Simulation summary

According to r2SCAN, MnRuAs2 (space group Pmc21) has an atomic volume of 15.6 Å³/atom.

At the PBEsol level, Hᵢ in CO₂Ti₆ (space group #162) shows a binding energy of a single interstitial H atom of 1.01 eV, a ΔV_rel(H_i) of 0.3 Å³ and a M_tot(host cell + one H atom) − M_tot(host cell) of 0.00 μ_B.

At the HSE06 level, Cr₇Cs₂₄O₂₈W (space group #1) shows a density of 4.69 g/cm³.

At the r2SCAN level, a dilute W dopant in monoclinic C₅Nb₆ shows a W solution energy E_sol of 0.27 eV, a tungsten solution energy E_sol at saturation of 0.57 eV and a ΔV_rel(W) of -1.8 Å³.

According to r2SCAN, the (010) surface of Pd3P (space group Pnma) has a surface formation energy of 1.33 J m⁻².

According to r2SCAN, a CuHfSi₄Zr(170) slab (space group #63) has a surface formation energy of 1.72 J m⁻².

At the G0W0@r2SCAN level, GeO₄PbSr (space group #19) shows a calculated G₀W₀ gap of 5.49 eV.

According to r2SCAN, rutile-type iridium(IV) oxide has a modulus of rigidity of 109 GPa and an elastic modulus of 291 GPa.

At the r2SCAN level, a Ca₂Mg₁₂Pt₇(213̄1) slab (space group #174) shows a surface formation energy of 1.08 J m⁻².

According to r2SCAN+rVV10, Ag₂GeS₃ (space group #19) has a density of 5.01 g/cm³, a formation energy with respect to competing phases of 40 meV atom⁻¹ and an energy of cohesion of 3.51 eV/atom. As measured, Ag2GeS3 (orthorhombic, Cmc21) has a density of 4.82 g/cm³ (experimental).

According to HSE06, rock-salt rubidium chloride has a calculated band gap Eg of 6.35 eV. Measurements on it find a band gap of 8.5 eV (rock salt, mostly low-temperature values).

According to the study of adsorption in HSE06 (starting from r2SCAN's structures), the (211) surface of Hf2CuGe2 (space group P4/mbm) has an energy of hydrogen adsorption with the Heyd–Scuseria–Ernzerhof (HSE06) functional of -1.062 eV, an adsorption energy E_ads of CO calculated with the HSE06 hybrid functional of -1.90 eV and a HSE06-calculated ΔE_H* − ΔE_CO* of 0.84 eV.

According to PBEsol, C40 titanium disilicide has an atomic volume of 13.8 Å³/atom. In experiments on TiSi2 (Fddd), the volume is 14.14 Å³/atom (diffraction).

According to the study of adsorption in HSE06+D4 (starting from r2SCAN's structures), a magnesium zirconium trioxide(0001) slab (space group #148) has a ΔE_ads of F (HSE06-D4) of 1.943 eV.

According to r2SCAN, GaMg₂N₄P (space group #31) (remark: no self-trapped carrier was found) has a stabilization energy due to electron self-trapping of 0.00 eV.

At the r2SCAN level, AsGeK (space group #186) shows an E_f of -0.40 eV/atom.

According to HSE06, alpha-zinc aluminum sulfide has a calculated Eg (direct) of 3.46 eV.

At the HSE06+D3 level, scheelite SrWO4 (space group I41/a) shows a calculated band gap Eg of 6.17 eV.

At the an estimate of Ce³⁺'s light (PBEsol ΔSCF and a learned potential's force constants) level, NaLuS2 (space group R-3m) shows an estimated Stokes shift for trivalent cerium of 0.18 eV and an estimated PL linewidth of each Ce(III) doublet component at T = 300 K of 171 meV.

At the r2SCAN+rVV10 level, Ba₈Bi₅S (space group #82) shows a calculated band gap Eg of 0.00 eV.

According to RPBE, a Mg₃RuY(101) slab (space group #62) (slab: large) has a chlorine adsorption energy calculated with the RPBE functional of -2.33 eV, a RPBE Ead(OH) of -1.81 eV and a ΔE_Cl* − ΔE_OH* from RPBE of -0.53 eV.

At the r2SCAN level, an Ir₅Nb(010) slab (space group #65) shows a surface formation energy of 2.85 J m⁻².

At the r2SCAN+rVV10 level, LiN₂ (space group #194) shows an E_f of -0.33 eV/atom.

At the r2SCAN level, an Al₉Nb₃Ti₄(101) slab (space group #123) shows a surface formation energy of 1.72 J m⁻².

At the r2SCAN level, BiKTe₂ (space group #166) shows a density of 5.61 g/cm³, a formation energy with respect to competing phases of -55 meV atom⁻¹ and an energy of cohesion of 2.65 eV/atom.

At the HSE06 level, Ag₂GeS₂Se (space group #36) shows a calculated Eg (direct) of 1.46 eV.

According to HSE06, Bi₂S₂Se (space group #62) has a calculated Eg (direct) of 1.90 eV and a calculated SOC-corrected band gap of 1.23 eV.

At the r2SCAN level, Be₁₂W (space group #139) shows a net magnetic moment μ of 0.00 μB/atom.

At the HSE06 level, Cd₂CuInS₄ (space group #82) shows a calculated Eg (direct) of 1.46 eV and a calculated SOC-corrected band gap of 1.45 eV.

According to r2SCAN+rVV10, GeSc₄Se₃ (space group #139) has an incompressibility of 88 GPa.

At the r2SCAN level, a Mo₄Na₄O₁₆Th(101) slab (space group #88) shows an IP of 7.19 eV.

At the r2SCAN+rVV10 level, a Cu₂SeSnTe₂(010) slab (space group #44) shows a work function of 4.76 eV.